Calculated properties

HSE06+D3(BJ) predicts that TaSe2 (P-6m2) has a DOS near EF (about ±0.4 eV) of 0.547 states/eV per atom.

GGA-PBEsol gives neutral V_Ni in NbNi2 (No. 139) (27-atom cell) a DOS near EF (about ±0.4 eV) of 0.668 states/eV per atom.

DFT-LDA gives Ba_Cs in Cs2AgCuBr6 (No. 139) (25% Ba) (remark: doubtful) a net magnetic moment of the simulation cell (spin only) of 0.000 Bohr magnetons and a maximum local spin moment of 0.000 Bohr magnetons.

r2SCAN+SOC gives Zr_Ta in Ta2RuCo5 (No. 65) (1 in 8) a DOS near EF (about ±0.4 eV) of 0.968 states/eV per atom.

r2SCAN meta-GGA predicts that F_O (site 2 of 2) in barium nickel vanadate (BaNi2V2O8) (No. 148) (1 in 32) has a net magnetic moment of the simulation cell (spin only) of 1 Bohr magnetons and a maximum local spin moment of 1.641 Bohr magnetons.

HSE06 hybrid DFT predicts that Sn_Ag (site 1 of 2) in silver orthothiophosphate (Ag3PS4) (No. 31) (1 in 12) has a calculated max. energy gap near EF of 1.124 eV and a calculated HOMO-LUMO gap of 0.000 eV. Measurements on undoped Ag3PS4 (Pmn21) find a band gap of 2.43 eV (powder, diffuse reflectance).

rMS-RPBEl gives Sr3Ga3Al2 (No. 11) a DOS near EF (about ±0.4 eV) of 0.359 states/eV per atom.

HSE06 hybrid DFT predicts that a (100) slab of CsZnInP2 (No. 12) (13.3 Å film) has a calculated bandgap of 1.40 eV.

r2SCAN meta-GGA gives a neutral B interstitial in Y5Pd4Ga (P4/mmm) (40-atom cell) a displacement d_max of the most displaced host atom of 0.505 angstrom.

HSE06 hybrid DFT gives Al substituting for In (12-fold site) in YAgIn5 (P4/mmm) (10% Al) a DOS near EF (about ±0.4 eV) of 0.343 states/eV per atom.

r2SCAN+SOC gives neutral H_i in LaCu3Ga4 (No. 123) (32-atom cell) a DOS near EF (about ±0.4 eV) of 0.398 states/eV per atom.

PET-OMat-S (machine-learned potential) predicts that ordered In0.25Al0.75P (No. 25) has a cell volume per atom of 22.1 Å³ per atom.

HISS gives BaPd2SnSb (No. 11) a calculated bandgap of 0.00 eV.

HSE06 hybrid DFT predicts that KTlCdSnTe4 (No. 23) has a unit-cell parameter a of 7.349 angstrom, a b-axis lattice constant of 8.633 angstrom, a lattice constant c of 8.705 angstrom, a crystal density of 5.923 g/cm³, an average nearest-neighbor distance of 3.003 angstrom and a shortest interatomic distance of 2.770 angstrom.

r2SCAN+rVV10 predicts that neutral V_Hf (next to 6 N) in Hf3Ti2C2N3 (No. 166) (40-atom cell, from the pure elements) has a formation enthalpy of 2.52 eV.

HSE06 hybrid DFT gives a (101) slab of CaCu8As4 (No. 87) (10.7 Å film) (remark: doubtful: it includes the strain energy of another functional's geometry) a surface energy σ of 0.96 J/m^2.